Computed values

Q: What does DFT (LDA) give for Cu₃ZnTe₄ (P4̄3m, #215)?
A: The heat of formation is -0.06 eV per atom.

Task: estimate the DFT (r2SCAN) result for Hf₄Pd₂AgAu₅ (I4mm, #107) (10% unlike-species pairs, I4mm ordering).
Answer: heat of formation -0.67 eV per atom

Measurements on unstrained FeGe2 (I4/mcm) find an ordered moment of 1.2 μB (for Fe).
Task: estimate the r²SCAN-L result for iron digermanide (FeGe₂) (I4/mcm, #140) (+0.75% axial strain in the [001] direction).
Answer: average DOS within approximately ±0.2 eV of the Fermi level 0.431 states/eV per atom, spin polarisation in the vicinity of the Fermi level 0.00 % and maximum spin magnetic moment on a single atom 1.525 μ_B

Task: estimate the DFT-PBEsol result for MnFe8Pt3 (Pmmm) (remark: not the ground state).
Answer: volume 12.4 Å³/atom

Task: estimate the hybrid DFT (HSE06) result for Sr₂Ca₂MgCdP₄ (Cm, #8) (+2% axial strain in the [100] direction).
Answer: theoretical minimum vertical band gap 2.002 eV

Q: What does hybrid DFT (HSE06) give for HfRh₅ (Cmmm, #65) (under biaxial strain of +1% in the (001) plane, other dimensions fixed)?
A: The theoretical VBM–CBM gap is 0.00 eV.

Q: What does SevenNet-l3i5 (machine-learned potential) give for Mn2AlInN (P4/mmm)?
A: The elastic stiffness c44 is 15.51 GPa, the Poisson's ratio (Voigt–Reuss–Hill average) is 0.387, the polycrystalline longitudinal sound velocity is 4.380 km s⁻¹, the transverse wave speed c_T in a polycrystalline solid is 1.883 km s⁻¹ and the Θ_D (elastic) is 273.4 K.

Task: estimate the PET-OMat-S (machine-learned potential) result for Sc2In3B2N7 (I4mm).
Answer: lowest zone-centre optic mode frequency (negative when imaginary) -615.9 cm⁻¹

When Mn3Ge (hexagonal, breathing kagome, P63/mmc) at ambient pressure is measured, the ordered moment is 2.2 μB (for Mn, 10 K, polarized neutron diffraction).
Q: What does DFT-PBEsol give for Mn₃Ge (P6₃/mmc, #194) (external pressure of 12 GPa)?
A: The average DOS within approximately ±0.2 eV of the Fermi level is 1.312 states/eV per atom, the spin polarisation in the vicinity of the Fermi level is 54.49 % and the maximum spin magnetic moment on a single atom is 1.333 μ_B.

Q: What does BEEF-vdW give for Pd₃Al (Pm3̄m, #221) (fixed Pd₃Sn cell)?
A: The average DOS within approximately ±0.2 eV of the Fermi level is 0.875 states/eV per atom, the mean magnitude of the group velocity on the Fermi surface is 3.170 10⁵ m/s, the arithmetic mean of the Voigt and Reuss shear moduli is 30.69 GPa, the VRH Young's modulus is 81.93 GPa, the elastic stiffness c11 is 104.6 GPa and the elastic stiffness c12 is 71.76 GPa.

Q: What does r²SCAN+D3(BJ) give for zirconium triselenide (ZrSe₃) (P2₁/m, #11) (+2% (001) biaxial strain)?
A: The largest Zr–ligand distance in the first coordination shell is 2.929 angstrom and the perpendicular strain ε_⊥ along the (001) normal is -1.107 %.

Q: What does PET-OMAD-S (machine-learned potential) give for SbGa₃P₂As₂ (R3m, #160)?
A: The volume is 23.4 Å³/atom.

Task: estimate the DFT-PBE result for Sr₅Co₁₄C₁₀ (Fmmm, #69).
Answer: heat of formation 0.21 eV per atom

Q: What does DFT (r2SCAN) give for CdHgZn₃Se₅ (Imm2, #44) (under biaxial strain of +3% in the (001) plane, other dimensions fixed)?
A: The average distance from each atom to its closest neighbor is 2.555 angstrom, the shortest Cd nearest-neighbour distance is 2.685 angstrom and the largest Cd–ligand distance in the first coordination shell is 2.685 angstrom.

Task: estimate the DFT (r2SCAN) result for Ti2FeCu (P4/mmm).
Answer: volume 13.5 Å³/atom

Q: What does HSE12s give for CZTS (Cu₂ZnSnS₄) (Pmc2₁, #26)?
A: The theoretical VBM–CBM gap is 0.99 eV.

Q: What does DFT-PBEsol give for Ba2FePbN6 (P4/mmm)?
A: The volume is 14.6 Å³/atom.

In the lab, Y2O3 (Ia-3) shows a volume of 15.07 Å³/atom (298 K, diffraction).
Q: What does SevenNet-0 (machine-learned potential) give for bixbyite yttrium oxide?
A: The volume is 15.3 Å³/atom.

Q: What does MGGAC give for CaAl2P2 (P63/mmc)?
A: The theoretical VBM–CBM gap is 0.98 eV.

Q: What does DFT-PBEsol give for CsTl₂TaSe₄ (I4̄2m, #121)?
A: The volume is 32.8 Å³/atom.

Q: What does DD-RSH-CAM give for YCuF₆ (R3̄, #148)?
A: The theoretical VBM–CBM gap is 8.25 eV.

As measured, SrFeO3 (Pm-3m) has a saturation moment per atom of 0.7 μB (in a saturating field, 4 K, pulsed-field magnetization along [111]).
Task: estimate the DFT (r2SCAN) result for cubic strontium ferrate(IV) (parallel (FM) spin order).
Answer: net magnetic moment μ 0.80 μB/atom

Task: estimate the DFT (r2SCAN) result for Sn₂Cd₃S₂Se₃ (R3m, #160) (fixed Sn₂Ge₃S₂Se₃ cell).
Answer: average DOS within approximately ±0.2 eV of the Fermi level 0.060 states/eV per atom

Q: What does DFT (r2SCAN) give for TiAgB (P3̄m1, #164)?
A: The heat of formation is -0.52 eV per atom.

Q: What does GW (G0W0 from r²SCAN) give for HfSnW₂O₁₀ (Cm, #8)?
A: The theoretical minimum vertical band gap is 1.761 eV.

Q: What does r²SCAN0 give for KAg₃ZrSe₂S₂ (Cmm2, #35) (+3% (001) biaxial strain)?
A: The theoretical minimum vertical band gap is 3.811 eV.

Q: What does DFT (r2SCAN) give for Cr8Al (I4/mmm) (+1% uniaxial strain along [001], other dimensions held)?
A: The average distance from each atom to its closest neighbor is 2.413 angstrom, the shortest Cr nearest-neighbour distance is 2.323 angstrom and the largest Cr–ligand distance in the first coordination shell is 2.988 angstrom.

Q: What does DFT-PBEsol give for Fr2NaLiSe2 (P-4m2)?
A: The median of the energy distribution of optical transitions is 5.184 eV.

Q: What does r²SCAN+D3(BJ) give for tetragonal SrSnO3 (I4/mcm) (-3.6% uniaxial strain along [110])?
A: The median of the energy distribution of optical transitions is 9.813 eV.

Q: What does PET-OMat-S (machine-learned potential) give for NbMoSi (Pnma, #62)?
A: The B_0 is 206 GPa.

Task: estimate the SevenNet-l3i5 (machine-learned potential) result for Hf₂Ge (I4/mcm, #140) (+0.8% (110) biaxial strain).
Answer: strain energy per atom 1.878 meV per atom and average in-plane stress (tensile positive) 1.899 GPa

Task: estimate the BEEF-vdW result for HfTiAg₁₀ (I4/mmm, #139) (+0.5% axial strain in the [001] direction).
Answer: average DOS within approximately ±0.4 eV of the Fermi level 0.582 states/eV per atom